| compound | symmetry | system | theory | remark | result | lab value |
|---|---|---|---|---|---|---|
| tetragonal MnO4V2 | I4_1/amd | - | MGGAC | not the ground state | density of states within about 0.4 eV of the Fermi level 0.535 states/eV per atom; spin polarisation near the Fermi level 99.95 %; largest spin moment on one atom 4.474 μB | MnO4V2 (Fd-3m): ordered moment = 4.2 μB (for Mn, roughly, at 5 K, by neutron diffraction, on a powder) |
| B2 MnPd | Pm-3m | - | BLYP | - | density of states within about 0.4 eV of the Fermi level 0.702 states/eV per atom; largest spin moment on one atom 3.701 μB | MnPd (CuAuI type, P4/mmm): ordered moment = 4.4 μB (for Mn, 298 K, neutron diffraction) |
| orthorhombic Al2NiSc (001) surface | Cmcm | 13.3-Å-thick slab | DFT (PBEsol) | - | work function 4.04 eV | - |
| cubic GePt7 | Fm-3m | neutral Pt vacancy (next to 2 Ge and 10 Pt), simulation box of 32 atoms | MS1 | - | density of states within about 0.4 eV of the Fermi level 0.897 states/eV per atom | - |
| L12 GeNi3 (111) surface | Pm-3m | 10.2-Å-thick slab | DFT-LDA | - | work function 5.24 eV | - |
| monoclinic Al4As7In3 | Cm | neutral As vacancy (site 4 of 7), relative to the pure elements, supercell of 42 atoms | r2SCAN meta-GGA | - | formation energy 4.02 eV | - |
| hexagonal CaGe2LaNi4 (11-20) surface | P-6m2 | 8.1-Å-thick slab | r2SCAN+rVV10 | - | work function 3.74 eV | - |
| wurtzite AlN | P63mc | Mn substituting for Al, 1 in 36 | BEEF-vdW | - | net spin moment of the cell 3.999 μB; largest spin moment on one atom 3.434 μB | - |
| monoclinic GeIn4SnTe8 | C2/m | ultrathin sheet, 1L | r2SCAN meta-GGA | doubtful: it includes the strain energy of another functional's geometry | formation energy -0.29 eV/atom | - |
| orthorhombic Co3Ni5 | Cmmm | - | optB88-vdW | doubtful: it includes the strain energy of another functional's geometry | formation energy 0.01 eV/atom | - |
| monoclinic F5GaTi | C2/c | - | HSE06 hybrid DFT | - | computed gap between filled and empty levels 2.611 eV | - |
| LaYAg2 | Fm-3m | (110) surface, 5.2 Å film | DFT (PBEsol) | - | work function 2.98 eV | - |
| monoclinic C3Mo2Ta2 | C2/m | - | PET-OMAD-S (machine-learned potential) | - | volume 11.7 Å³/atom | - |
| BeCdGeO4 | I-4 | Bi substituting for Ge, 1 in 5 | DFT (PBEsol) | - | net spin moment of the cell 0.925 μB; largest spin moment on one atom 0.148 μB | - |
| Fe3Co4NiB4 | Amm2 | - | HISS | - | density of states within about 0.4 eV of the Fermi level 0.173 states/eV per atom; spin polarisation near the Fermi level 23.55 %; largest spin moment on one atom 3.208 μB | - |
| hexagonal AsBNb2 | P6_3/mmc | Sb incorporated on the As sublattice, substitution level 1/8 | r2SCAN meta-GGA | - | lattice constant a 3.395 Å; lattice constant c 12.11 Å; mean distance from the doped site to its 6 nearest neighbours 2.749 Å; change in volume per atom 1.357 % | - |
| BiSb5Te9 | P3m1 | - | r2SCAN+D3(BJ) | - | lattice constant a 4.299 Å; lattice constant c 31.00 Å | - |
| tetragonal In3Ti | I4/mmm | - | PET-OMAD-S (machine-learned potential) | - | shear modulus (Hill average) 43.99 GPa; Young's modulus (Hill average) 112.0 GPa; elastic constant C11 133.4 GPa; elastic constant C12 80.51 GPa; elastic constant C13 41.70 GPa; elastic constant C33 147.0 GPa | - |
| monoclinic CuNi3SbSn2 | Cm | neutral Cu vacancy, relative to the pure elements, supercell of 35 atoms | HSE06 hybrid DFT | doubtful: it includes the strain energy of another functional's geometry | formation energy 0.69 eV | - |
| tetragonal GaMnPd2 (100) surface | I4/mmm | 4.0-Å-thick slab | DFT (PBEsol) | - | surface energy 1.64 J/m2 | - |
| hexagonal AsHf2P (11-20) surface | P6_3/mmc | 3.7-Å-thick slab | HSE06 hybrid DFT | - | work function 4.60 eV | - |
| rhombohedral Pd2Sc2Sn | R-3m | - | HSE12s | - | density of states within about 0.4 eV of the Fermi level 0.214 states/eV per atom | - |
| trigonal Ba3Si8Sr | P-3m1 | - | DFT (PBEsol) | - | computed band gap 0.00 eV | - |
| hexagonal AsKZn | P-6m2 | P incorporated on the As sublattice, substitution level 1/12 | PET-OMat-S (machine-learned potential) | - | substitution energy 0.03 eV | - |
| monoclinic Pd5Se (100) surface | C2/m | 7.7-Å-thick slab | OFR2 | - | work function 4.80 eV | - |
| zinc-blende InN | - | Cl incorporated on the N sublattice, substitution level 1/16 | r2SCAN meta-GGA | - | lattice constant a 5.079 Å; mean distance from the doped site to its 4 nearest neighbours 2.664 Å; change in volume per atom 4.833 % | - |
| monoclinic B2F8Mg | C2/m | ultrathin sheet, 1L | PBEsol+D3(BJ) | - | ionization potential 10.60 eV | - |
| Ga7P3As4 | R3 | Hg substituting for Ga (site 3 of 3), 1 in 14 | HSE06 hybrid DFT | doubtful: it includes the strain energy of another functional's geometry | substitution energy 2.23 eV | - |
| rhombohedral In2LaMgPd4 | R-3m | - | PET-OMAD-S (machine-learned potential) | - | volume 19.1 Å³/atom | - |
| orthorhombic P2Pd8Zn3 | Cmmm | - | PET-OMAD-S (machine-learned potential) | doubtful: it relaxed to a cell whose proportions differ from the given one's by over 8% | formation energy -0.48 eV/atom | - |
| monoclinic CuGaSe3Zn (010) surface | Cm | 7.9-Å-thick slab | HISS | - | computed band gap 2.79 eV | - |
| monoclinic Rb2SnTe4Zn2 | C2/m | - | r2SCAN meta-GGA | - | formation energy -0.75 eV/atom | - |